Simulation summary

SG4 run on CsCl-type InRh [Pm-3m] finished: volume = 16.2 Å³ per atom [experiment: volume = 16.32 Å³/atom (diffraction)]
PBEsol run on Ba2Au4Zn3Ga [P-4m2], +3% biaxial strain in the (001) plane finished: volume = 22.4 Å³ per atom
PBEsol run on Zn4HgCdS6 [P3m1] finished: volume = 21.1 Å³ per atom
r2SCAN run on MgGeTe2 [P4/mmm] finished: volume = 26.4 Å³ per atom
r2SCAN run on Al4SnGeTe2 [I-4], -1.2% uniaxial strain along [110] finished: volume = 28.3 Å³ per atom
r2SCAN+D3(BJ) run on Te2Se [R3m], -2.4% biaxial strain in the (0001) plane finished: volume = 29.9 Å³ per atom
r2SCAN run on Al2Ga4AsSb5 [C2], +1% biaxial strain in the (001) plane finished: volume = 28.3 Å³ per atom
r2SCAN run on SrCa3O12 [C2] finished: volume = 12.7 Å³ per atom
r2SCAN+rVV10 run on TaMo2VSe8 [P3m1], -0.75% uniaxial strain along [11-20] finished: volume = 21.1 Å³ per atom
PET-OMat-S (machine-learned potential) run on CoMn5 [P-62m] finished: volume = 10.6 Å³ per atom
PBEsol run on 21R-silicon carbide, -3% uniaxial strain along [1-100] finished: volume = 10.1 Å³ per atom [experiment: unstrained SiC (P3m1): volume = 10.34 Å³/atom (diffraction)]
PBEsol run on Zn3Sn [Pm-3m] finished: volume = 17.4 Å³ per atom
HSE06+D3 run on SnTeS4 [P-1] finished: volume = 24.4 Å³ per atom
MACE-MPA-0 (machine-learned potential) run on CuY3O [P4/mbm] finished: volume = 20.3 Å³ per atom
optB88-vdW run on ZnKRbTe [F-43m] finished: volume = 36.7 Å³ per atom
PBEsol run on CuZn3Se4 [P-43m] finished: volume = 21.7 Å³ per atom
PBEsol run on TaNi [Pm-3m] finished: volume = 14.0 Å³ per atom
r2SCAN run on Ni4Hf3 [I4/mmm] finished: volume = 15.1 Å³ per atom
PBEsol run on HfTi5Si4 [P4/m] finished: volume = 15.3 Å³ per atom
PBEsol run on Co8W3Ti [P3m1] finished: volume = 11.6 Å³ per atom
r2SCAN run on ZnCu2CdO4 [Cmmm] finished: volume = 10.4 Å³ per atom
r2SCAN-L run on Al2Ga2Lu [I4/mmm] finished: volume = 18.3 Å³ per atom
PBEsol run on HgPb4Te5 [I4/mmm] finished: volume = 32.2 Å³ per atom
MACE-MPA-0 (machine-learned potential) run on LaCN2Cl [P2_1/m], -3.6% biaxial strain in the (001) plane finished: volume = 15.6 Å³ per atom [experiment: unstrained LaCN2Cl (P21/m): volume = 15.92 Å³/atom (diffraction)]